With DFT-LDA, we obtain for VMoN2 [P3m1] a density of states within about 0.2 eV of the Fermi energy of 0.401 states/eV per atom. With DFT (PBE), we obtain for Ag2ZnPbS4 [I-42m] (+2.4% equibiaxial strain in (100), other strain components zero) a mean nearest-neighbour distance of 2.483 Å, a shortest S–neighbor distance in the first coordination shell of 2.412 Å and a longest S bond length in the first coordination shell of 2.638 Å. With DFT-LDA, we obtain for ordered Co2Sn0.5Ge0.5 [P-6m2] a computed VBM–CBM gap of 0.00 eV. Calculations on ordered Ge0.25Si0.75 [R3m] ((0001) in-plane biaxial strain of +1%) with Tersoff (force field) (remark: without LO-TO splitting) yield a highest-frequency Γ mode without LO–TO splitting of 506 cm-1. Experiment gives Ge0.25Si0.75 (diamond-type random alloy, Fd-3m) a highest zone-centre phonon of 502 cm⁻¹ (film, 300 K, Raman scattering). With r2SCAN meta-GGA, we obtain for PtSSe [C2] a density of states within about 0.4 eV of the Fermi energy of 0.144 states/eV per atom. Calculations on MnPtAs [P-62m] (without spin polarization) with DFT (PBE) yield an a of 6.404 Å, a length of lattice vector c of 3.773 Å, a density of 12.08 g/cm^3 and a mean nearest-neighbour distance of 2.419 Å. With DFT (PBE), we obtain for K3PBr6 [Fm-3m] a density of 2.831 g/cm^3, a mean nearest-neighbour distance of 2.923 Å, an a of 11.38 Å and an average K-site bond length (first coordination sphere) of 3.847 Å. Calculations on SrCaGaTaO6 [I-4] ((001) in-plane biaxial strain of +1.2%) with r2SCAN meta-GGA yield an a of 5.563 Å, a length of lattice vector c of 7.851 Å, a density of 6.485 g/cm^3, a mean nearest-neighbour distance of 2.087 Å, a shortest O–neighbor distance in the first coordination shell of 1.952 Å and a longest O bond length in the first coordination shell of 2.009 Å. With DFT (PBE), we obtain for La2Pd3IrGa4 [P4mm] a density of states within about 0.2 eV of the Fermi energy of 0.837 states/eV per atom. With PET-OMat-S (machine-learned potential), we obtain for NbVN2 [P-6m2] a cell volume per atom of 9.9 Å³ per atom. With PBEsol+D3, we obtain for aluminium trichloride [C2/m] (+1% axial strain along [010] at fixed cross-section) a strain energy per atom of 0.541 meV/atom and an axial stress under uniaxial loading (tensile positive) of 0.809 GPa. With DFT (PBEsol), we obtain for Al2Cu [P-3m1] ((0001) in-plane biaxial strain of -2%) a cell volume per atom of 13.9 Å³ per atom. Measurements on unstrained Al2Cu (I4/mcm) find a volume of 14.96 Å³/atom (diffraction). With DFT (PBE), we obtain for Co8Pt4Ge5 [I4/m] an a of 9.084 Å and a length of lattice vector c of 5.499 Å. Calculations on ordered Hf0.5Zr0.5 [P-6m2] (pressurized to 1.5 GPa) with DFT (PBE) yield a density of states within about 0.2 eV of the Fermi energy of 0.902 states/eV per atom and an average Fermi velocity of 3.100 10⁵ m/s. Calculations on ZrVC2 [P4/mmm] with DFT (PBE) yield a formation energy of -0.54 eV atom⁻¹. With DFT (PBEsol), we obtain for TaNbC [P2/m] ((001) in-plane biaxial strain of -0.5%) a cell volume per atom of 13.6 Å³ per atom. With SevenNet-l3i5+D3(BJ) (machine-learned potential), we obtain for Li2AuF5 [Cmcm] (remark: doubtful: it relaxed to a cell whose proportions differ from the given one's by over 8%) a cell volume per atom of 13.6 Å³ per atom. Calculations on CaRhCrO4 [P212121] with PBE+U yield a formation energy of -1.96 eV atom⁻¹. With r2SCAN meta-GGA, we obtain for NaBiTe2 [Fdd2] a density of 6.024 g/cm^3, a mean nearest-neighbour distance of 3.010 Å, an a of 8.993 Å, a b of 12.98 Å, a length of lattice vector c of 9.206 Å and a shortest Bi–X distance (X any atom) of 2.944 Å. Calculations on MnRuP2 [P21/m] ((100) in-plane biaxial strain of -3%) with PET-MAD-S 1.6 (machine-learned potential) yield a strain energy per atom of 27.41 meV/atom and an average in-plane normal stress (+ tensile, − compressive) of -12.64 GPa. With DFT (PBE), we obtain for ordered Ge0.25Si0.75O2 [P2/m] ((001) in-plane biaxial strain of -1%) a longest Si bond length in the first coordination shell of 1.834 Å and a relative change in the (001) interplanar spacing of 0.962 %. Calculations on HfTiV2O8 [Cm] ((010) in-plane biaxial strain of +2.4%) with DFT (PBEsol) yield a largest on-site spin moment of 0.798 μ_B, a strain energy per atom of 11.27 meV/atom and an average in-plane normal stress (+ tensile, − compressive) of 6.238 GPa. With DFT (PBE), we obtain for hexagonal dinickel silicide a formation energy of -0.50 eV atom⁻¹. As measured, Ni2Si (anti-PbCl2 type, low-temperature form, Pnma) has a formation enthalpy of -132 kJ/mol (298 K). Calculations on Co2PtPd [Pmmm] (AFM, alternating (001) planes) with DFT (PBE) yield a net spin moment of 0.00 μB per atom.